Simulation summary

1. MoRa3N4 in Pbca: r2SCAN K_0 47 GPa
2. NiZrB2O6 in R-3: r2SCAN+U atomic volume 9.8 Å³/atom
3. InY3O6 in R-3, O self-interstitial: the study of a defect in DD-RSH-CAM (with r2SCAN's lattice and size correction) donor ionisation energy E_C − E_D calculated with DD-RSH-CAM 4.75 eV, E_A − E_VBM of the defect (DD-RSH-CAM) 3.61 eV, deepest defect level from the nearest band edge (DD-RSH-CAM) 2.96 eV
4. Fe2Dy4N7 in C2/m: r2SCAN (remark: 4f moments left out) net spin moment 0.00 μB/atom
5. Ca5Sb2Te2 in Cmce: HSE06 computed minimum direct band gap 1.25 eV, computed E_g^SOC 1.06 eV
6. Pb5Ca6 in Ibam: r2SCAN+rVV10 ΔH_f -0.62 eV/atom
7. Hf5RhSb2 in I4/mcm: LDA atomic volume 19.7 Å³/atom
8. La2AgIn3 in P3m1: r2SCAN elastic shear modulus 35 GPa, E-modulus 88 GPa
9. Zn4La3Si4 in Immm: r2SCAN+rVV10 net spin moment 0.00 μB/atom
10. HgBe7Si8As4P12 in P1, carriers: electrons: HSE06 with spin-orbit coupling where it matters, at 300 K conduction-band DOS effective mass from HSE06 0.55 m0
11. RuSrSi2 in P21/m: r2SCAN+rVV10 mass per unit volume 5.32 g cm⁻³, formation energy ΔE_cp relative to the most competing phases 12 meV atom⁻¹, cohesive energy per atom 5.20 eV/atom, total DOS at the Fermi energy 0.38 per eV per atom
12. V3Mn2Ru in P-3m1: r2SCAN ΔH_f -0.25 eV/atom
13. Nb4O5 in P42/nmc, (201) surface: r2SCAN adsorption energy of the undissociated CH4 molecule with the r²SCAN meta-GGA -0.14 eV
14. Ga3Mn2 in P4/m: r2SCAN minimum swap energy ΔE_swap over pairs of unlike atoms 0.41 eV
15. Ca2GeO4 in Fd-3m: G0W0 with spin-orbit coupling computed band-gap energy 5.24 eV
16. tetragonal NiPr2O4 in I4/mmm: r2SCAN+U atomic volume 13.2 Å³/atom; vs measured: NiPr2O4 (Cmce): volume = 13.16 Å³/atom (diffraction)
17. Os4Ta3Mg in I4/mmm, (114) surface: r2SCAN workfunction 4.75 eV
18. CuScS2 in P3m1: r2SCAN ΔH_f -1.49 eV/atom
19. Bi3O2Te3 in I4/mmm: r2SCAN+rVV10 net spin moment 0.00 μB/atom
20. Y2InGaGe in Pmc21, (010) surface: r2SCAN surface energy γ 1.16 J/m2
21. BaWN3 in P21/c: HSE06 computed minimum direct band gap 2.46 eV, computed E_g^SOC 2.27 eV, mass per unit volume 7.19 g cm⁻³, formation energy ΔE_cp relative to the most competing phases 54 meV atom⁻¹
22. DyPd2P2 in I4/mmm: r2SCAN K_0 146 GPa
23. AgCd2InS4 in Cm: r2SCAN mass per unit volume 4.78 g cm⁻³, formation energy ΔE_cp relative to the most competing phases 24 meV atom⁻¹, cohesive energy per atom 3.06 eV/atom
24. Al4Sb3As in P-43m, (110) surface: r2SCAN+rVV10 semilocal EA 3.88 eV, semilocal ionization energy 5.12 eV
25. Cu3Ni3Ti2 in Pmm2: r2SCAN atomic volume 12.0 Å³/atom
26. GaCoDy in Pnma: r2SCAN elastic shear modulus 47 GPa, E-modulus 119 GPa
27. InYSe3 in R3m: r2SCAN+rVV10 atomic volume 28.7 Å³/atom
28. Ce7Ga in Fm-3m: r2SCAN (remark: the magnetic order is undecided) largest site-resolved magnetic moment 0.50 μB, saturation magnetisation μ_0M_s 0.00 T, absolute spin polarisation at the Fermi level 0.00 %, ferromagnetic stabilization energy relative to the lowest competing magnetic order 0.0 meV per magnetic atom
29. CdZn3Ni36O40 in P-1: HSE06 ΔH_f -1.45 eV/atom
30. InHg2AgS4 in Cm, Au at the In position: the study of a defect (r2SCAN+rVV10, along one configuration coordinate) FWHM of the defect emission band at 300 K 0.27 eV, Huang-Rhys factor of the defect 11.8
31. NiMo2WB3 in Cmcm, (113) surface, non-spin-polarized: r2SCAN surface energy γ 3.06 J/m2
32. AlInCu2Se4 in I-4, (121) surface: r2SCAN+rVV10 (remark: may be polar) surface energy γ 0.71 J/m2